Computed values

Compound; Symmetry; Case; Theory; Remark; Result; experimental value
AlGa3Sb4; R3m, rhombohedral; gallium-site silicon (Si_Ga) (site 3 of 3), doped with 16.7% silicon; DFT-PBEsol; -; "lattice constant a 4.372 Å; lattice constant c 41.80 Å; mean distance from the doped site to its 4 nearest neighbours 2.612 Å; change in volume per atom 0.289 %"; -
MoWS4; P-6m2, hexagonal; sulfur-site chlorine (Cl_S) (next to 3 W), 1-in-16 replacement; PBE+D3(BJ); -; "calculated widest gap near the Fermi level 0.604 eV; calculated gap between filled and empty levels 0.000 eV"; undoped MoWS4 (alloy, P63/mmc): band gap = 1.4 eV (photoluminescence at ambient conditions)
(1 0 0) NiCoFe surface; Imm2, orthorhombic; d_slab = 4.9 Å; DFT-PBE; -; net magnetic moment 1.79 μB/atom; -
Ga5AlP6; P31m, trigonal; -; WC; doubtful: it includes the strain energy of another functional's geometry; energy of mixing from GaP and AlP in the P63mc structure 1.343 meV/atom; -
(11-20) SnCdP2 surface; R3m, rhombohedral; d_slab = 6.3 Å; DFT-PBE; -; "mean distance to the nearest neighbour 2.503 Å; distance between the film's outermost nuclei 4.891 Å; shortest distance between two atoms 2.432 Å"; -
InSc3N4; P4/mmm, tetragonal; nitrogen-site oxygen (O_N) (next to 1 In and 5 Sc), 1-in-16 replacement; r²SCAN+rVV10; -; substitution energy -2.70 eV; -
InSb; -; (100) film, about 8 Å thick, with P for the outermost Sb; DFT-PBEsol; -; density of states within about 0.2 eV of the Fermi level 0.636 states/eV per atom; -
(0001) 4H-Ge surface; P63/mmc, hexagonal; 6.6 Å thick hydrogen-passivated film; DFT-HSE06; -; calculated band gap 1.46 eV; -
Al5Ga3Sb7As; P1, triclinic; -; TPSS; doubtful: it includes the strain energy of another functional's geometry; formation energy -0.15 eV/atom; -
HfTe2; P-3m1; sheet, 2 layers; PBE+D3(BJ); -; cleavage energy 0.54 J/m2; -
Si4C3Sn; Pm; -; DFT-PBEsol; -; volume 13.4 Å³/atom; -
Td-WTe2; -; free-standing 2D crystal, 3-layer-thick film; PBE+D3(BJ); -; cleavage energy 0.60 J/m2; -
Al2Ga3As5; Cm, monoclinic; gallium-site germanium (Ge_Ga) (site 1 of 3), 1-in-9 replacement; MACE-MPA-0+D3(BJ) (machine-learned potential); -; substitution energy 0.96 eV; -
TaVP2; Imm2; (100) surface, 6.4 Å film; DFT-PBEsol; -; calculated band gap 0.00 eV; -
CaCd2Sb2; P-3m1; (10-11) surface, 7.1 Å film; HSE06@PBE; -; calculated band gap 1.40 eV; -
Sc2Ge2Te5; P-3m1; I substituting for Te (next to 3 Sc), 1 in 20; DFT-r2SCAN; doubtful: it includes the strain energy of another functional's geometry; substitution energy 0.05 eV; -
BiSbSeTe2; C2/m, monoclinic; free-standing 2D crystal, 1 monolayer; PBE+D3(BJ); -; cleavage energy 0.43 J/m2; -
(1 0 0) NiRhAs surface; P4/nmm, tetragonal; d_slab = 12.4 Å; DFT-r2SCAN; -; surface energy 1.66 J/m2; -
Ru3Nb; P4/mmm, tetragonal; ruthenium-site copper (Cu_Ru) (site 2 of 2), -1.6% biaxial strain in the (001) plane, 1/24 doping; DFT-PBEsol; -; "lattice constant a 3.788 Å; lattice constant c 3.908 Å; mean distance from the doped site to its 12 nearest neighbours 2.704 Å; change in volume per atom -0.287 %"; -
(1 0 0) HgAg2SiTe4 surface; I-42m, tetragonal; d_slab = 15.7 Å; rev-vdW-DF2; -; calculated smallest direct gap 0.694 eV; -
MoWTe4; C2/m, monoclinic; free-standing 2D crystal, 2-layer-thick film; HSE06@PBE; doubtful: the step to a band edge, which was taken from another method's bands, may not hold here; electron affinity 3.41 eV; -
Mo4TeSeS6; -; free-standing 2D crystal; HSE03; doubtful; ionization energy 5.66 eV; -
Pb6SSe5; P2/m, monoclinic; -; DFT-PBE; -; formation energy -0.56 eV/atom; -
VO2(R); -; (1 0 0) surface, d_slab = 13.6 Å; revPBE; -; work function 5.56 eV; VO2 (P21/c): work function = 4.81 eV
Co2Al5; P63/mmc; neutral Co vacancy (12-fold site), 28-atom cell, Al-rich; rev-vdW-DF2; -; formation energy 0.61 eV; -
VTlO3; R-3, rhombohedral; -; DFT-PBEsol; -; highest zone-centre vibration of the computed cell 907.4 cm⁻¹; -
(0 1 0) ZnMgO2 surface; C2/m, monoclinic; d_slab = 6.1 Å; HSE06@PBE; -; calculated smallest direct gap 2.671 eV; ZnMgO2 (alloy, P63mc): band gap = 4.5 eV (film)
SnPb2SiO6; R-3, rhombohedral; -; SevenNet-0 (machine-learned potential); -; "transverse speed of sound in a polycrystal 2.512 km/s; elastic Debye temperature 367.3 K"; -
alpha-SnO; P4/nmm, tetragonal; -; DFT (LDA); -; formation energy -1.53 eV/atom; formation enthalpy = -280.7 kJ/mol (298 K)
sphalerite (ZnS); -; (1 1 0) surface, d_slab = 17.1 Å; DFT-PBEsol; -; ionization energy 6.04 eV; ionisation energy = 7.5 eV ((110) face, photoemission)
(1 0 0) Pb2SSe surface; P4/nmm, tetragonal; d_slab = 4.3 Å; DFT (LDA); -; electron affinity 3.39 eV; -
CrOCl; -; free-standing 2D crystal; DFT-r2SCAN; -; net magnetic moment 1.00 μB/atom; -